DFT results

With r²SCAN, we obtain for Ca₂ReRh₃ (R3̄m) a density of states within about 0.4 eV of the Fermi level of 0.535 states/eV per atom.
Calculations on Sr₂CoO₃Cl (P4/nmm) (spins ferromagnetic) with HISS yield a density of states within about 0.4 eV of the Fermi level of 0.137 states/eV per atom, a spin polarisation near the Fermi level of 52.49 % and a largest spin moment on one atom of 1.870 μB. When Sr2CoO3Cl (P4/nmm) is measured, the ordered moment is 2.82 μB (for Co, 3 K, neutron powder diffraction).
With HSE06+D3(BJ), we obtain for TaSn3SSe7 (P3m1) a density of states within about 0.4 eV of the Fermi level of 0.158 states/eV per atom.
Calculations on Rh₅Co (P4/mmm) (-3% uniaxial strain along [001]) with PBEsol yield a density of states within about 0.4 eV of the Fermi level of 1.378 states/eV per atom, a largest spin moment on one atom of 1.571 μB, an energy relative to the unstrained cell of 10.42 meV/atom and a uniaxial stress, positive in tension of -8.387 GPa.